DFT results

Q: What does DFT-LDA give for a 2D slab of Mn2 P1 Sb1 Se6 in R3 (N = 2 layers) (remark: doubtful)?
A: The work function φ is 4.7 eV.

Q: What does HSE06@PBE give for the (010) face of Al2 Ga1 N3 in Imm2 (4.7 Å thick film)?
A: The valence band maximum below the vacuum level is 6.2 eV.

Task: estimate the PET-OMAD-S (machine-learned potential) result for Ag1 Cu2 Sn1 in P21/m.
Answer: Voigt–Reuss–Hill shear modulus 30.05 GPa, Young's modulus (Voigt–Reuss–Hill average) 82.29 GPa, Poisson's ratio (Voigt–Reuss–Hill average) 0.369, longitudinal sound velocity vl (polycrystalline) 3.887 km s⁻¹, aggregate shear-wave velocity VS 1.770 km s⁻¹ and Debye temperature from elastic wave velocities 239.2 K

Task: estimate the PET-OMAD-S+D3(BJ) (machine-learned potential) result for Cl5 I1 Mg3 in P31m.
Answer: formation energy -1.9 eV per atom

Q: What does GGA-PBE give for La1 O8 P2 Y1 in I-4m2 (remark: doubtful: it includes the strain energy of another functional's geometry)?
A: The formation energy is -3.0 eV per atom.

Q: What does GGA-PBE give for Ru_Fe in filled skutterudite LaFe4Sb12 (25% Ru substitution)?
A: The net spin magnetisation per cell is 0.211 Bohr magnetons and the highest spin moment of any atom is 0.085 Bohr magnetons.

Task: estimate the revPBE result for L10 CuNi (remark: doubtful: it includes the strain energy of another functional's geometry).
Answer: ΔE_mix vs. Fm-3m Ni and Fm-3m Cu 54.28 meV/atom

Q: What does r²SCAN give for the (0001) surface of D024 HfPd3 in P63/mmc (20.9 Å film)?
A: The DOS near EF (about ±0.2 eV) is 0.139 states/eV per atom.

Task: estimate the DFT-LDA result for SiGe in P3m1.
Answer: calculated band-gap energy 0.4 eV
Measurements on Si0.5Ge0.5 (alloy, amorphous) find an optical gap of 1.43 eV (film, hydrogenated a-Si,Ge:H, about 50 at.% Ge, magnetron sputtered, Tauc plot).

Task: estimate the GGA-PBE result for the (10-10) face of zinc telluride in P6422 (6.2 Å thick film).
Answer: EA 3.6 eV
In experiments on ZnTe (zincblende, F-43m), the electron affinity is 3.53 eV.

Q: What does PET-OMat-S (machine-learned potential) give for N2 Nb3 P4 Ta3 in P1?
A: The bulk modulus is 218 GPa.

Q: What does AM05 give for the (110) face of silicon(IV) oxide in I-4 (18.8 Å thick film)?
A: The calculated smallest valence-to-conduction band gap at the same k-point is 3.971 eV.
As measured, bulk SiO2 (P42/mnm) has an optical gap of 8.75 eV (single crystal, 290 K, optical absorption threshold).

Task: estimate the PBEsol+D3(BJ) result for InAlGa2O6 in R3 (remark: doubtful: it includes the strain energy of another functional's geometry).
Answer: enthalpy of mixing ΔH_mix from the R3 end members InAl3O6 and InGa3O6 5.907 meV/atom

Q: What does GGA-PBEsol give for a film with its surfaces parallel to the (001) planes of tantalum(IV) carbide (film thickness ~11 Å)?
A: The lattice constant a is 3.156 Å, the ⟨dNN⟩ is 2.166 Å and the distance between the outermost atomic planes is 8.982 Å.

Task: estimate the GGA-PBEsol result for a neutral H interstitial in Ir4ZnAlB4 in C2/m (30-atom cell).
Answer: DOS near EF (about ±0.4 eV) 0.212 states/eV per atom

Q: What does DFT-LDA give for a neutral Al vacancy in GaAlO3 in R-3 (40-atom cell, from the pure elements) (remark: doubtful: it includes the strain energy of another functional's geometry)?
A: The formation enthalpy is 12.9 eV.

Task: estimate the GGA-PBEsol result for Al1 As3 Ga5 Sb3 in R3.
Answer: lattice constant a 7.203 Å and unit cell dimension c 20.60 Å

Task: estimate the PBE+D3(BJ) result for Ga6 S2 Se3 Te1 in P321.
Answer: average volume per atom 25 Å³ per atom

Q: What does GGA-PBE give for a film with its surfaces parallel to the (001) planes of Co1 Ir1 (≈9-Å-thick layer, film plane {311} in the underlying cubic frame, outermost Ir exchanged for Pt)?
A: The work function φ is 5.1 eV.

Q: What does vdW-DF-cx give for N_C in a sheet of C1 Nb2 S2 (14.3% N substitution)?
A: The DOS near EF (about ±0.4 eV) is 0.300 states/eV per atom.

Q: What does GGA-PBEsol give for Al2 Ga1 In1 O6 in Cm?
A: The reciprocal of the direction-averaged inverse hole effective mass is 3.175 mₑ and the enthalpy of mixing ΔH_mix from the Cm end members InGa3O6 and InAl3O6 is 3.925 meV/atom.

Q: What does DFT-LDA give for the (100) surface of HfWO4 in Cmmm (6.8 Å film)?
A: The work function φ is 4.8 eV.

Task: estimate the GGA-PBEsol result for Hf1 N3 Nb1 Zr1 in P3m1.
Answer: bulk modulus 292 GPa

Task: estimate the MACE-MPA-0 (machine-learned potential) result for Fe2Ni3 in C2/m.
Answer: bulk modulus 183 GPa